Calculated properties

| compound | symmetry | system | theory | result | expt. |
|---|---|---|---|---|---|
| rhombohedral Mn₂Co₄GaSn | R3̄m, #166 | - | DFT (PBE) | density of states within about 0.2 eV of the Fermi level 0.435 states/eV per atom; spin polarisation near the Fermi level 75.74 %; largest spin moment on one atom 2.889 μB | - |
| monoclinic ordered GaAs₀.₈Sb₀.₂ | Cm, #8 | +3% uniaxial strain along [010], other dimensions held | DFT (PBEsol) | uniaxial stress, positive in tension 3.395 GPa | - |
| rhombohedral Bi₂TiAlO₆ | R3, #146 | - | MACE-MPA-0 (machine-learned potential) | volume 12.1 Å³/atom | - |
| monoclinic LuScTa₂O₈ | P2, #3 | +2.25% uniaxial strain along [001] | DFT (PBE) | calculated smallest direct gap 3.992 eV | - |
| orthorhombic ordered In₀.₅Al₀.₂₅Ga₀.₂₅P₀.₇₅As₀.₂₅ | Amm2, #38 | - | AM05 | energy of formation -0.30 eV/atom | - |
| orthorhombic ordered Cd₀.₅Zn₀.₅S₀.₅Se₀.₅ | Pmc2₁, #26 | - | PBE0@PBE | calculated smallest direct gap 2.754 eV | Cd0.5Zn0.5S0.5Se0.5 (wurtzite, P63mc): band gap = 2.43 eV (film, 300 K, optical transmission) |
| RuPdNi2Ge4 | Pm | +2.25% biaxial strain in the (100) plane, other dimensions held | MACE-MPA-0 (machine-learned potential) | energy relative to the unstrained cell 11.44 meV/atom; mean in-plane stress, positive in tension 5.172 GPa | - |
| Nb2WMo | Cmm2 | - | PET-MAD-S 1.6 (machine-learned potential) | shear modulus (Hill average) 64.37 GPa; Young's modulus (Hill average) 169.5 GPa; Poisson's ratio (Hill average) 0.317; longitudinal speed of sound in a polycrystal 4.591 km/s; transverse speed of sound in a polycrystal 2.377 km/s; elastic Debye temperature 308.3 K | - |
| monoclinic GeCO₄ | C2, #5 | at 5 GPa | DFT (PBE) | longest distance from Ge to its first shell of neighbours 1.828 Å; change in volume -13.97 % | - |
| rhombohedral ScInO₃ | R3c, #161 | - | DFT (PBEsol) | shear modulus (Hill average) 70.41 GPa; Young's modulus (Hill average) 186.3 GPa; elastic constant C11 293.9 GPa; elastic constant C12 153.8 GPa; elastic constant C13 119.0 GPa | - |
| cubic Ba₂TiPbO₆ | Fm3̄m, #225 | - | DFT (PBE) | calculated band gap 1.21 eV | - |
| rhombohedral ordered Sc₀.₅In₀.₅N | R3̄m, #166 | - | r2SCAN meta-GGA | energy of formation -1.07 eV/atom | - |
| HfSSe | P3m1 | +3% biaxial strain in the (0001) plane, other dimensions held | rev-vdW-DF2 | energy relative to the unstrained cell 19.47 meV/atom; mean in-plane stress, positive in tension 4.144 GPa | - |
| orthorhombic ordered W₀.₇₅Mo₀.₂₅O₃ | Pmm2, #25 | -1.5% uniaxial strain along [001] | DFT (PBEsol) | lattice constant a 5.334 Å; lattice constant b 10.67 Å; lattice constant c 3.878 Å; density 6.314 g/cm³; mean distance to the nearest neighbour 1.830 Å; shortest distance from Mo to its first shell of neighbours 1.722 Å | - |
| hexagonal W₃AlC₂ | P6₃/mmc, #194 | on the lattice of Ta3AlC2 | DFT (PBE) | density of states within about 0.4 eV of the Fermi level 0.681 states/eV per atom | - |
| AlB2-type YB₂ | - | +0.75% uniaxial strain along [1-100] | DFT (PBEsol) | volume 11.9 Å³/atom | unstrained YB2 (P6/mmm): volume = 11.98 Å³/atom (diffraction) |